Calculated properties

Mo$_{4}$Co$_{3}$Cu$_{3}$ (#156) by MACE-MPA-0 (machine-learned potential) => formation energy 0.30 eV per atom
FeSi$_{5}$ (#140), -3% (001) biaxial strain, out-of-plane dimension fixed by CHGNet 0.3.0 (machine-learned potential) => energy relative to the unstrained cell 19.38 meV/atom, mean in-plane stress, positive in tension -8.638 GPa
elpasolite cesium sodium scandium chloride, +2% (001) biaxial strain, out-of-plane dimension fixed by mBEEF => energy relative to the unstrained cell 2.675 meV/atom, mean in-plane stress, positive in tension 0.998 GPa
LiHf$_{2}$N$_{3}$ (#164) by BEEF-vdW => mean electron effective mass 0.66 electron masses
CaLaCd (#107) by rMS-RPBEl => formation energy -0.21 eV per atom
AlSe$_{2}$ (#1), fixed GaSe$_{2}$ cell by hybrid DFT (HSE06) => mean distance to the nearest neighbour 2.356 Å, mean distance from the Al site to its 4 nearest neighbours 2.417 Å
calcium oxide (CaO), -3.6% (110) biaxial strain by HSE12 => mean electron effective mass 0.52 electron masses [experiment: unstrained CaO (phase not stated): electron mass = 0.5 m_e (700 K, Hall mobility)]
BaSrMgGa$_{2}$Bi$_{4}$ (#8) by DFT (r2SCAN) => formation energy -0.56 eV per atom
Ru$_{2}$AgCu$_{3}$ (#38), under uniaxial strain of +3% in the [001] direction by DFT (PBEsol) => density of states within about 0.2 eV of the Fermi level 1.122 states/eV per atom, energy relative to the unstrained cell 5.201 meV/atom, uniaxial stress, positive in tension 3.921 GPa
WCo$_{7}$ (#225) by MACE-MPA-0 (machine-learned potential) => formation energy 0.07 eV per atom
Rh$_{5}$Pt (#189), fixed Pd$_{5}$Pt cell by PET-OMat-S (machine-learned potential) => bulk modulus 158 GPa
SrRh$_{2}$S$_{6}$ (#162) by WC => theoretical band gap 0.00 eV
LaAg$_{2}$Pb$_{2}$ (#139) by SG4 => density of states within about 0.2 eV of the Fermi level 0.278 states/eV per atom
Pb3Zn3SeTe5 (Cm), on the lattice of Pb3Cd3SeTe5 by N12 => theoretical band gap 0.21 eV
CdGeAl$_{2}$O$_{5}$ (#156) by revM11 => theoretical band gap 7.34 eV
BaMg$_{2}$Au$_{3}$ (#123) by DFT (PBEsol) => elastic constant C44 31.15 GPa, Poisson's ratio (Hill average) 0.317, longitudinal speed of sound in a polycrystal 3.176 km/s, transverse speed of sound in a polycrystal 1.646 km/s, elastic Debye temperature 198.7 K
CaAg (#221) by DFT (PBEsol) => volume 24.2 Å³ per atom [experiment: CaAg (Cmcm): volume = 27.22 Å³/atom (diffraction)]
TiV$_{2}$NiSi$_{2}$ (#166), -3% (0001) biaxial strain by DFT (PBEsol) => energy relative to the unstrained cell 13.07 meV/atom, mean in-plane stress, positive in tension -3.916 GPa
Co$_{2}$Ni$_{3}$Pt$_{5}$Cu$_{6}$ (#1), P1 ordering, 47% unlike pairs by SevenNet-0 (machine-learned potential) => formation energy 0.02 eV per atom
Nb3TiSi2Sn2 (P-3m1), P-3m1 order with 5% unlike pairs by DFT (r2SCAN) => volume 19.1 Å³ per atom
SrCaP$_{4}$O$_{8}$ (#8) by rev-vdW-DF2 => onset of strong absorption (10 per μm) 3.513 eV, reflectance at 589 nm 12.58 %, refractive index at 589 nm 2.099, extinction coefficient at 589 nm 0.000, refractive index at 193 nm 2.049, extinction coefficient at 193 nm 1.178
NbO2 (Fm-3m) by MACE-MPA-0 (machine-learned potential) => shear modulus (Hill average) 61.56 GPa, Young's modulus (Hill average) 171.9 GPa, energy relative to the I41/a structure 196.8 meV/atom, Poisson's ratio (Hill average) 0.396, longitudinal speed of sound in a polycrystal 7.467 km/s, transverse speed of sound in a polycrystal 3.095 km/s [experiment: NbO2 (tetragonal, I41/a): shear modulus = 97.7 GPa (298 K, Hill average from single-crystal constants, ultrasonic pulse), Poisson's ratio = 0.319 (296 K, Hill average from single-crystal constants, ultrasonic pulse), longitudinal speed of sound = 7.877 km/s (298 K, Hill average from single-crystal constants, ultrasonic pulse), transverse speed of sound = 4.041 km/s (296 K, Hill average from single-crystal constants, ultrasonic pulse)]
Cr$_{3}$Ir (#223) by MS2 => volume 12.0 Å³ per atom [experiment: volume = 12.85 Å³/atom (diffraction)]
Zr5W3 (P4/mmm) by SevenNet-l3i5 (machine-learned potential) (remark: doubtful: it relaxed to a cell whose proportions differ from the given one's by over 8%) => shear modulus (Hill average) 22.49 GPa, Young's modulus (Hill average) 63.45 GPa, elastic constant C11 179.4 GPa, elastic constant C12 133.3 GPa, elastic constant C13 122.2 GPa, elastic constant C33 109.2 GPa
Ru$_{2}$PdNiSiGe$_{3}$ (#1), P1 ordering, 50% unlike pairs by HSE12s (remark: doubtful: it includes the strain energy of another functional's geometry) => energy relative to the Cm order -0.485 meV/atom
Na2ZnBr4 (Cmmm) by HSEsol => theoretical smallest direct gap 4.399 eV
sulfur (S) (#63), pressure: 6 GPa by HSEsol => theoretical band gap 1.15 eV [experiment: S (Fddd) at ambient pressure: band gap = 2.5 eV]
CaB2Te4 (I4/m) by PET-OMAD-S (machine-learned potential) => volume 26.2 Å³ per atom
Bi$_{2}$S$_{2}$Se (#71) by MS-B86bl => hole mass (harmonic mean over directions) 0.244 m_e
D03 triiron silicide, under uniaxial strain of -1.5% in the [111] direction by hybrid DFT (HSE06) => theoretical band gap 0.00 eV [experiment: unstrained Fe3Si (Fm-3m): band gap = 0 eV (metallic, no gap)]
X2-scandium oxyorthosilicate, +1.5% (001) biaxial strain by DFT (r2SCAN) => longest distance from O to its first shell of neighbours 2.365 Å, strain normal to the (001) plane -2.063 %
In3GaSb4 (I-42m), +1% uniaxial strain along [110] by HSEsol => theoretical band gap 0.16 eV